First-principles data

When Y$_2$Pt$_2$O$_5$ (space group P4$_2$/m, tetragonal) is calculated with optB88-vdW, the theoretical band gap is 1.91 eV.
We ran r2SCAN on Cs$_2$RbRhO$_6$ (space group Fm-3m, cubic) and found that its cell volume per atom is 19.2 Å^3/atom.
We ran MS0 on CuAl8 (space group I4/mmm) and found that its N(E) within ~0.2 eV of E$_F$ is 0.318 states/eV per atom.
We ran PET-MAD-S 1.6 (machine-learned potential) on Sr$_2$PtPdPb$_4$ (space group Amm2, orthorhombic) (remark: without LO-TO splitting) and found that its highest-frequency Γ mode without LO–TO splitting is 130 cm⁻¹.
We ran revM06 on Ga$_4$SeS$_3$ (space group C2/m, monoclinic) (C2/m order with 50% unlike pairs) and found that its theoretical band gap is 3.81 eV.
We ran PET-OMat-S (machine-learned potential) on Mg$_2$PtPd$_3$ (space group Cmmm, orthorhombic) (+0.75% biaxial strain in the (001) plane) and found that its strain energy E$_s$ is 0.523 meV atom⁻¹ and its ⟨σ$_∥$⟩ (tension positive) is 0.632 GPa.
We ran PBEsol+DMFT on ZrCr2Se8 (space group P-3m1) (on the lattice of ZrMo2Se8) and found that its largest paramagnetic-state d-shell local moment at long times is 0.197 μ_B, its largest equal-time local magnetic moment of any d shell is 1.954 μ_B and its quasiparticle mass renormalisation is 1.117.
When Nb$_2$Pt (space group P4/nmm, tetragonal) is calculated with r2SCAN, the N(E) within ~0.2 eV of E$_F$ is 0.784 states/eV per atom.
We ran LDA on Ta$_5$AgIn$_4$ (space group P4/mmm, tetragonal) (at 16 GPa) and found that its N(E) within ~0.2 eV of E$_F$ is 0.537 states/eV per atom.
When In$_4$Bi$_2$Se$_9$ (space group P-1, triclinic) is calculated with rev-vdW-DF2, the theoretical band gap is 0.43 eV.
Experimentally, C6H9FO4 (P212121) has a volume of 8.98 Å³/atom (150 K, diffraction). When C$_6$H$_9$FO$_4$ (space group P2$_1$2$_1$2$_1$, orthorhombic) is calculated with HSE06+D3(BJ), the cell volume per atom is 9.0 Å^3/atom.
When Cd$_4$S$_2$SeTe (space group P-4m2, tetragonal) is calculated with HSE06, the cell volume per atom is 28.7 Å^3/atom.
When Co3AgAl4 (space group P4/mmm) (at 1.5 GPa) is calculated with PBEsol, the cell volume per atom is 12.3 Å^3/atom.
When Hf$_3$Zr$_3$PtSb$_2$ (space group P-62m, hexagonal) is calculated with HSE03+SOC, the N(E) within ~0.2 eV of E$_F$ is 0.486 states/eV per atom.
We ran PET-OMat-S (machine-learned potential) on TaW$_6$Ti (space group P4/mmm, tetragonal) and found that its incompressibility is 256 GPa.
When Sb2S7 (space group P-1) (-2% biaxial strain in the (001) plane) is calculated with r2SCAN+D3(BJ), the cell parameter a is 6.504 Å, the lattice constant b is 6.520 Å, the c-axis length is 10.99 Å, the density ρ is 3.379 g/cc, the average nearest-neighbor distance ⟨d$_{NN}$⟩ is 2.252 Å and the shortest Sb–X distance (X in the first shell) is 2.356 Å.
We ran MACE-MPA-0 (machine-learned potential) on TiTa$_2$MoO$_6$ (space group R3, rhombohedral) (remark: doubtful: it relaxed to a cell whose proportions differ from the given one's by over 8%) and found that its cell volume per atom is 11.9 Å^3/atom.
When CoNi$_4$Ru$_2$Si$_4$ (space group P3m1, trigonal) (on the lattice of CoNi4Ru2Ge4) is calculated with r2SCAN, the N(E) within ~0.4 eV of E$_F$ is 0.768 states/eV per atom.
In experiments on unstrained C10H14MgN4O8 (P-1), the volume is 9.69 Å³/atom (293 K, diffraction). When C$_{10}$H$_{14}$MgN$_4$O$_8$ (space group P-1, triclinic) (-0.75% biaxial strain in the (001) plane) is calculated with SevenNet-l3i5+D3(BJ) (machine-learned potential), the cell volume per atom is 9.0 Å^3/atom.
We ran BEEF-vdW on Nb$_6$FeRu (space group Pm-3, cubic) and found that its N(E) within ~0.2 eV of E$_F$ is 0.793 states/eV per atom, its G$_H$ is 71.98 GPa, its aggregate Young's modulus Y (VRH) is 192.6 GPa, its C$_{11}$ is 356.9 GPa, its C$_{12}$ is 118.8 GPa and its C$_{44}$ is 50.77 GPa.
We ran MACE-MPA-0 (machine-learned potential) on Ti$_2$Fe$_2$Ir$_2$SnAl (space group P-4m2, tetragonal) (-3% uniaxial strain along [110]) and found that its strain energy E$_s$ is 6.346 meV atom⁻¹ and its stress along the uniaxial loading direction (positive for tension) is -4.984 GPa.
We ran PBEsol on Zr2Rh4NiPd (space group Cmmm) and found that its N(E) within ~0.2 eV of E$_F$ is 1.006 states/eV per atom.
We ran r2SCAN on wurtzite indium nitride (+1.12% shear strain between [1-100] and [11-20]) and found that its strain energy E$_s$ is 0.346 meV atom⁻¹ and its shear stress τ is 0.633 GPa.
When Pb2CdS3 (space group I4/mmm) (+0.5% biaxial strain in the (110) plane) is calculated with HSE06, the theoretical band gap is 0.88 eV.
We ran r2SCAN on Mg2CdSn3O6 (space group Cm) and found that its E$_f$ is -1.81 eV atom⁻¹.
When CrAu$_3$ (space group Pm-3m, cubic) (spins parallel) is calculated with PBEsol, the magnetic moment per atom is 1.11 μ_B/atom.
When YIrAl$_6$ (space group P4/mmm, tetragonal) is calculated with r2SCAN-L, the theoretical band gap is 0.00 eV.
We ran PBEsol+SOC on TiVNb$_2$S$_8$ (space group P-3m1, trigonal) and found that its N(E) within ~0.4 eV of E$_F$ is 0.536 states/eV per atom, its maximum site-projected spin moment is 0.965 μ_B and its maximum absolute local orbital moment is 0.009 μ_B.
We ran HSE06 on Ti$_6$Nb$_3$FeRu$_2$ (space group Cmmm, orthorhombic) (-4.5% uniaxial strain along [100]) and found that its theoretical band gap is 0.00 eV.
When Ba$_2$SnTe$_3$ (space group P-3m1, trigonal) is calculated with r2SCAN, the C$_{33}$ is 52.24 GPa, the C$_{44}$ is 29.24 GPa, the ν$_H$ is 0.267, the aggregate compressional wave velocity V$_P$ is 3.343 km/s, the transverse sound velocity v$_t$ of the polycrystalline aggregate is 1.885 km/s and the Debye temperature from elastic wave velocities is 182.2 K.
We ran r2SCAN on InGa3PBi3 (space group Pmm2) and found that its N(E) within ~0.2 eV of E$_F$ is 0.096 states/eV per atom.
When unstrained C6H6N4O2 (P-1) is measured, the volume is 9.31 Å³/atom (153 K, diffraction). We ran SevenNet-0+D3(BJ) (machine-learned potential) on C$_6$H$_6$N$_4$O$_2$ (space group P-1, triclinic) (-2% biaxial strain in the (100) plane) and found that its cell volume per atom is 9.1 Å^3/atom.